crystal  space group  functional  volume per atom [Å^3/atom]  experimental value
Na3AlBr6  R3  r2SCAN+rVV10  26.9  -
rock-salt GeTh  -  GGA-PBE  28.1  volume = 27.63 Å³/atom (diffraction)